Simulation summary

DFT (LDA) predicts that TiFeTe₄ (P2/m) has a density of states within about 0.4 eV of the Fermi level of 0.843 states/eV per atom and a largest spin moment on one atom of 1.543 μB.

DFT-PBEsol predicts that Si₆C₅ (C2/m) has a calculated band gap of 0.00 eV.

DFT-PBE predicts that ordered SnZr₀.₅Ti₀.₅O₃ (Amm2) has a formation energy of -2.37 eV per atom.

PET-OMAD-S (machine-learned potential) gives Pt3Cd7 (Im-3m) a longitudinal speed of sound in a polycrystal of 3.174 km/s, a transverse speed of sound in a polycrystal of 1.228 km/s and an elastic Debye temperature of 151.3 K.

DFT-PBE predicts that Pt3PdSi4 (Pm) (+2.4% biaxial strain in the (100) plane, other dimensions held) has a density of states within about 0.2 eV of the Fermi level of 0.250 states/eV per atom, an energy relative to the unstrained cell of 20.04 meV/atom and a mean in-plane stress, positive in tension of 7.946 GPa.

optB88-vdW predicts that ordered Hf₀.₅Zr₀.₅Se₁.₅Te₀.₅ (P3m1) (-1.5% (0001) biaxial strain, out-of-plane dimension fixed) has a density of states within about 0.2 eV of the Fermi level of 0.189 states/eV per atom.

PW91 gives a free-standing 2D crystal of ZrSnTe₄ a density of states within about 0.2 eV of the Fermi level of 0.346 states/eV per atom.

rSCAN predicts that SnO₂ (Pccn) has a calculated band gap of 1.20 eV. Experimentally, SnO2 (P42/mnm) has a band gap of 3.5 eV (approximate).

AM05 gives ordered Cd₀.₅Zn₀.₅O (P3m1) (at a pressure of 20 GPa) a volume of 12.3 Å³ per atom.

Stillinger-Weber (force field) predicts that ordered HgSe₀.₄Te₀.₆ (I4̄m2) has an elastic constant C44 of 19.25 GPa, a Poisson's ratio (Hill average) of 0.345, a longitudinal speed of sound in a polycrystal of 2.857 km/s, a transverse speed of sound in a polycrystal of 1.389 km/s and an elastic Debye temperature of 147.3 K.

DFT-PBE gives ordered In₀.₅Ga₀.₅As₀.₅Sb₀.₅ (Pmm2) (+2.4% (001) biaxial strain, out-of-plane dimension fixed) an energy relative to the unstrained cell of 10.14 meV/atom and a mean in-plane stress, positive in tension of 2.205 GPa.

DFT-r2SCAN gives TlLiTi₄O₈ (F4̄3m) (remark: doubtful: it includes the strain energy of another functional's geometry) a formation energy of -2.75 eV per atom.

DFT-PBEsol predicts that GaScNAs (P3m1) has a hole mass (harmonic mean over directions) of 0.213 m_e.

DFT-PBEsol predicts that Li2FeNiO4 (I-4m2) (+1.6% biaxial strain in the (110) plane, other dimensions held) has a net magnetic moment of 0.45 μB per atom.

DFT-PBEsol gives Pb₄SnSe₅ (I4/mmm) (+3% isotropic strain within the (001) plane) (remark: doubtful: the gap is so narrow that the bands may be crossed or inverted) a calculated band gap of 0.05 eV.

r2SCAN+rVV10 predicts that NbTiSe₃Te (P3m1) (+1.5% isotropic strain within the (0001) plane) has a volume of 23.8 Å³ per atom.

SCAN predicts that a sheet of WTe2 (-1.5% biaxial strain in its plane) has a calculated smallest direct gap of 1.392 eV.

DFT-PBE predicts that Fe₄CoPdNi₂ (Amm2) (+4.5% isotropic strain within the (001) plane) has a net magnetic moment of 1.83 μB per atom.

DFT-HSE06 predicts that ZrTiO4 (Cmmm) (-0.8% biaxial strain in the (100) plane) has a calculated band gap of 3.65 eV. In experiments on unstrained ZrTiO4 (alloy, Pbcn), the band gap is 3.65 eV (diffuse reflectance at room temperature).

DFT-PBE gives InGaS₃ (P6₃/mmc) a formation energy of -0.46 eV per atom.

vdW-DF2 gives Co6PbSb (P4/mmm) a net magnetic moment of 0.69 μB per atom.

DFT-PBEsol gives ordered Si₀.₅Ge₀.₅ (Cm) a lattice constant a of 13.03 Å, a lattice constant b of 3.931 Å, a lattice constant c of 5.554 Å, a density of 3.899 g/cm³, a mean distance to the nearest neighbour of 2.382 Å and a β of the conventional cell of 115.2 °.

MACE-MPA-0 (machine-learned potential) gives Zn₃S₂Se (P3m1) a volume of 21.4 Å³ per atom.

DFT-PBEsol predicts that ordered TlMg₀.₅Zn₀.₅H₃ (Fm3̄m) (+2.4% (110) biaxial strain, out-of-plane dimension fixed) has a mean electron effective mass of 0.26 electron masses.

DFT-PBEsol gives Pb₂Ti₄O₉F₂ (C2/m) ([010], [100] shear strain component = +1.12%) a mean distance to the nearest neighbour of 1.982 Å, a shortest distance from F to its first shell of neighbours of 2.279 Å and a longest distance from F to its first shell of neighbours of 2.565 Å.

DFT-PBE predicts that InGaZnO₄ (R3m) (-1.5% isotropic strain within the (0001) plane) has a lattice constant a of 3.306 Å, a lattice constant c of 26.48 Å, a density of 6.242 g/cm³, a mean distance to the nearest neighbour of 2.001 Å, a shortest distance from O to its first shell of neighbours of 1.909 Å and a longest distance from O to its first shell of neighbours of 2.205 Å. In the lab, InGaZnO4 (amorphous) shows a density of 5.9 g/cm³ (film, X-ray reflectivity).

DFT-HSE06 gives ordered Sn₀.₂Si₀.₈C (P3m1) (-2.4% isotropic strain within the (0001) plane) a calculated band gap of 1.17 eV.

DFT (LDA) gives ordered Zr₀.₂₅Ti₀.₇₅S₂ (C222) (-1% isotropic strain within the (001) plane) a density of states within about 0.4 eV of the Fermi level of 0.264 states/eV per atom.

DFT-PBEsol predicts that Sn₂CSi₅ (Cmm2) (-3% strain along [100], no Poisson relaxation) (remark: doubtful) has an energy relative to the unstrained cell of 8.287 meV/atom.

r2SCAN+rVV10 predicts that spinel CdCr2S4 (Fd-3m) has a volume of 19.2 Å³ per atom. Measurements on CdCr2S4 (Fd-3m) find a volume of 19.05 Å³/atom (diffraction).

DFT-r2SCAN predicts that CoPd₃Ni₂ (Amm2) has a volume of 13.2 Å³ per atom.

DFT-PBE gives FeCoPdNi (Pmmm) (-3% uniaxial strain along [100]) a density of states within about 0.2 eV of the Fermi level of 0.642 states/eV per atom, a spin polarisation near the Fermi level of -55.39 % and a largest spin moment on one atom of 2.875 μB.